Calculated properties

Cu2ZnGeSeS2Te in Cm; WC (remark: doubtful: it includes the strain energy of another functional's geometry); energy of mixing from Cu2ZnGeS3Te and Cu2ZnGeSe3Te in the Cm structure: 8.821 meV/atom
Zr2SnN in R-3m; r²SCAN; energy of formation: -1.2 eV per atom
NiAlPSe in R3m; r²SCAN; volume: 19 Å³ per atom
ZrAuZn2 in F-43m, cubic; r²SCAN; resistivity at 300 K: 45 μΩ cm
La2RuCu3 in R-3m, rhombohedral; GGA-PBEsol; bulk modulus: 108 GPa
Pd2NiAl3 in P4/mmm; SOGGA; density of states within about 0.2 eV of the Fermi level: 0.362 states/eV per atom
LaScSe2 in P4/mmm, tetragonal; GGA-PBEsol; bulk modulus: 79 GPa
AgGaSnO4 in I-4, tetragonal; HSE06; calculated band gap: 2.2 eV
Ba2CaB2O6 in C2/m, monoclinic; r2SCAN+D4; mean electronic relative permittivity: 3.234; long-wavelength refractive index (mean over directions): 1.798
In2AlAs3 in P6_3mc, hexagonal; r2SCAN+D3(BJ)-ATM; volume: 26 Å³ per atom
LaFe2Ge2 in I4/mmm, tetragonal; HSE12; calculated band gap: 0.0 eV [lab value: band gap = 0 eV (a metal, no gap)]
Li3H3I2ClBr3 in Cm, monoclinic, +0.5% biaxial strain in the (001) plane; HSE06; calculated smallest direct gap: 5.248 eV
Au3VSe4 in P-43m, cubic, +1.5% biaxial strain in the (110) plane, other dimensions held; HSE06; calculated smallest direct gap: 1.511 eV; energy relative to the unstrained cell: 2.801 meV/atom; mean in-plane stress, positive in tension: 1.061 GPa
boron monoselenide in R-3m, rhombohedral, +0.8% biaxial strain in the (0001) plane; r2SCAN+D4; energy relative to the unstrained cell: 1.771 meV/atom; mean in-plane stress, positive in tension: 2.224 GPa
In3GaP3As in Pm, monoclinic, -2.25% biaxial strain in the (001) plane, other dimensions held; HSE06; lowest optical phonon at the zone centre (negative if imaginary): 56.10 cm⁻¹
NaNCO in Cmcm, orthorhombic; r2SCAN+D4; calculated band gap: 5.1 eV
B3PAsSb in Cm, monoclinic; GGA-PBEsol; hole mass (harmonic mean over directions): 0.252 m_e; shear modulus (Hill average): 118.9 GPa; Young's modulus (Hill average): 276.0 GPa; Poisson's ratio (Hill average): 0.160; Vickers hardness (empirical estimate): 17.96 GPa
Ta2MoSi2 in P4/mbm, tetragonal; LDA; volume: 15 Å³ per atom
NbTi5C6 in P-3m1, +3% uniaxial strain along [0001], other dimensions held; GFN1-xTB (tight binding); energy relative to the unstrained cell: 11.20 meV/atom; uniaxial stress, positive in tension: 12.43 GPa
NaCuC2 in P4/mmm, tetragonal; vdW-DF3-opt2; energy of formation: 0.3 eV per atom
Ag2CaPbBr6 in R3; r²SCAN; calculated band gap: 2.9 eV
CrB-type YSi in Cmcm, -1.6% uniaxial strain along [100]; PET-OMat-S (machine-learned potential); lowest optical phonon at the zone centre (negative if imaginary): 145.5 cm⁻¹
ZrNbVN3 in P-3m1, trigonal; GGA-PBEsol; lowest optical phonon at the zone centre (negative if imaginary): 79.08 cm⁻¹; resistivity from phonons at 300 K (in the basal plane): 26.47 μΩ cm; resistivity from phonons at 300 K (along c): 64.52 μΩ cm; electron-phonon coupling constant λ: 0.291; electrons' mean free path at 300 K: 6.113 nm
Sc2AlGa in Fm-3m, cubic; MS2; density of states within about 0.2 eV of the Fermi level: 0.390 states/eV per atom; mean Fermi velocity: 3.361 10⁵ m/s
PtCoO2 delafossite, +3% biaxial strain in the (10-10) plane; r²SCAN; mean Fermi velocity: 5.898 10⁵ m/s; energy relative to the unstrained cell: 30.92 meV/atom; mean in-plane stress, positive in tension: 15.28 GPa
AgIn2 in Fm-3m, cubic; HSE06; lowest optical phonon at the zone centre (negative if imaginary): 99.30 cm⁻¹
Pt3Zn in Cmmm, orthorhombic; HSE06; calculated band gap: 0.0 eV
KInS in Cmcm; PET-MAD-S 1.6 (machine-learned potential); volume: 29 Å³ per atom
W2Co3Al in Cmmm, orthorhombic, -1.2% biaxial strain in the (001) plane; PET-OMat-S (machine-learned potential); volume: 13 Å³ per atom
K2SrCdNiS4 in Cm, monoclinic; PBEsol+DMFT; largest lasting moment of a d shell in the paramagnet: 0.984 μB; largest instantaneous moment of a d shell: 1.252 μB; mass enhancement of the quasiparticles: 2.823
Ba2LaSbO6 in Fm-3m, cubic; r²SCAN; energy of formation: -2.9 eV per atom
CdAlBiSe in R3m, rhombohedral; TASK; calculated band gap: 0.8 eV